Calculated properties

| compound | space group | system | method | remark | result | expt. |
|---|---|---|---|---|---|---|
| In₃SbTe₂ (IST) | Immm | P = 0.5 GPa | vdW-DF2 | - | mean atomic volume 34 A^3/atom | - |
| MgSc₃Mn₂ | P4/mmm | - | PBEsol | - | volumetric mass density 4.105 g/cm^3; average distance from each atom to its closest neighbor 2.789 Å; unit cell dimension a 3.158 Å; lattice parameter c 10.91 Å; mean distance between the manganese site and the 8 closest atoms 2.723 Å | - |
| Li2PbS3 | Imm2 | - | PBEsol | - | wavenumber of the lowest-lying optical phonon at the Brillouin zone centre (negative if imaginary) 71.45 cm-1 | - |
| rock-salt GaTe | Fm-3m | - | TM | - | computed band gap E_g 0.0 eV | GaTe (C2/m): band gap = 1.8 eV (0 K) |
| w-boron nitride | - | (112̄0) in-plane biaxial strain of -1% | non-SCC DFTB (tight binding) | - | mean atomic volume 6 A^3/atom | unstrained BN (F-43m): volume = 5.91 Å³/atom (diffraction) |
| ordered Zn₂AsI₀.₅Br₀.₅ | I4̄ | +1.6% biaxial strain in (100), no Poisson relaxation | PBEsol+D3(BJ) | - | computed lowest direct bandgap 1.066 eV | - |
| W2CuPt | P4/mmm | - | PBEsol | - | ΔE_f 0.1 eV/atom | - |
| VCuNi | P6̄m2 | - | PET-OMat-S (machine-learned potential) | - | ΔE_f 0.0 eV/atom | - |
| ordered Sn₀.₅Ge₀.₅Se₀.₅Te₀.₅ | R3m | P = 0.5 GPa | PBEsol | without LO-TO splitting | ω_max(Γ) 165 cm-1 | - |
| Ga₃BP₄ | Pmm2 | - | HSE06 | - | mean atomic volume 18 A^3/atom | - |
| 2H-niobium disulphide | P6₃/mmc | - | rev-vdW-DF2 | without LO-TO splitting | ω_max(Γ) 399 cm-1 | NbS2 (3-layer polytype, R3m): highest zone-centre phonon = 450 cm⁻¹ (Raman spectroscopy) |
| Sc3P2Se | Immm | - | AM05 | - | ΔE_f -1.7 eV/atom | - |
| La4Ga2Si3Ge3 | C2 | - | PET-OMAD-S (machine-learned potential) | - | ΔE_f -0.7 eV/atom | - |
| Ta₂RuN | P6̄m2 | - | r²SCAN+rVV10 | - | ρλ perpendicular to the c-axis 6.911 10⁻¹⁶ Ω m²; ρ_0 × λ (∥ c) 28.46 10⁻¹⁶ Ω m² | - |
| ordered Mo₀.₅W₀.₅Se₁.₇₅S₀.₂₅ | Cm | uniaxial strain ε = -1% along [001] | r²SCAN+D3(BJ) | - | unit cell dimension a 26.60 Å; cell parameter along the b axis 3.290 Å; lattice parameter c 5.627 Å; volumetric mass density 7.897 g/cm^3; average distance from each atom to its closest neighbor 2.489 Å; d_min(W–first shell) 2.516 Å | - |
| K2NiF4-type C2S | - | (100) in-plane biaxial strain of +2% | rigid-ion Morse (force field) | - | mean atomic volume 11 A^3/atom | unstrained Ca2SiO4 (P21/c): volume = 14.02 Å³/atom (298 K, diffraction) |